crystal  symmetry  case  theory  remark  theoretical band gap [eV]  experiment
ZnHgTe2  P-4m2  -  RPBE  doubtful: the gap is so narrow that the bands may be crossed or inverted  0.11  -
Ca2Ti3O8  C2/m  -  HSE06 hybrid DFT  -  4.43  -
GaAlPSb  R3m  -  HSE06@PBE  -  0.89  -
wurtzite gallium(III) phosphide (10-10)  -  13.4 Å thick layer  GLLB-SC  -  2.36  GaP (P63mc): band gap 2.19 eV (nanostructure, film, 10 K, photoluminescence excitation)
zinc blende ZnO  -  -  PBE0@PBE  -  3.06  band gap 3.27 eV (zinc blende)
rock-salt RbCl  Fm-3m  (001) surface, 16.4 Å film  HSE06 hybrid DFT  -  6.01  bulk RbCl (rocksalt, Fm-3m): band gap 8.2 eV (80 K, direct, Γ15(3/2)-Γ1 interband threshold, optical absorption)
magnesia (110)  -  16.4 Å thick layer  r2SCAN meta-GGA  -  2.75  bulk MgO (Fm-3m): band gap 7.7 eV (approximate)
Al4P3Sb  Amm2  -  GGA-PBE  -  0.44  -
cubic calcium fluoride (111)  -  9.4 Å thick layer  HSE06@PBE  -  8.74  bulk CaF2 (fluorite, Fm-3m): band gap 12.0 eV
tetragonal TaSTe (001)  I-4m2  15.7 Å thick layer  vdW-DF2  -  0.00  -
monoclinic Ga3AlIn4P6As2  Pm  -  PW91  doubtful: the gap is so narrow that the bands may be crossed or inverted  0.14  -
rhombohedral bismuth(III) telluride  R-3m  nanosheet, layer number N = 1  PBE+D3(BJ)  -  1.05  Bi2Te3 (R-3m): band gap 0.1 eV (film, 2 layers, Scanning tunnelling spectroscopy)
Hf2Si2PCl  P4mm  -  MS2  -  0.00  -
tetragonal TeSe (110)  P4/mmm  17.2 Å thick layer  optB88-vdW  -  0.00  bulk Se0.5Te0.5 (alloy, P3121): optical gap 0.75 eV (approximate, nominal composition, optical absorption)
monoclinic ZnNiS4 (010)  P21/c  8.6 Å thick layer  r2SCAN meta-GGA  -  0.00  -
orthorhombic InNi2Sb (100)  Pmn21  7.7 Å thick layer  DFT-LDA  -  0.00  -
tetragonal Si2CO2  I-4m2  nanosheet, 2-layer  HSE06@PBE  -  3.95  -
orthorhombic chromium monoboride  Cmcm  -  DFT-LDA  -  0.00  band gap 0 eV (orthorhombic, Bf type, metallic, no gap)
hexagonal ordered NiP0.5As0.5 (11-20)  P-6m2  5.2 Å thick layer  DFT-LDA  -  0.00  -
orthorhombic boron nitride  Fmm2  nanosheet, layer number N = 1  HSE03  -  5.42  BN (hexagonal, trilayer, P63/mmc): band gap 6.2 eV (few layers, doped, 3 layers, 4.7 K, scanning tunnelling spectroscopy)
LaBiS3  P3m1  -  LAK  -  2.22  -
Sb8Se6Te3S3  -  nanosheet  HSE06 hybrid DFT  doubtful: a label or description may not fit the structure that was computed  1.10  -
trigonal Sc2Ge2S5  P-3m1  -  DFT-LDA  -  0.71  -
tetragonal ordered Sc0.5In0.5N (110)  P4/mmm  11.4 Å thick layer  GGA-PBE  doubtful: the gap is so narrow that the bands may be crossed or inverted  0.11  -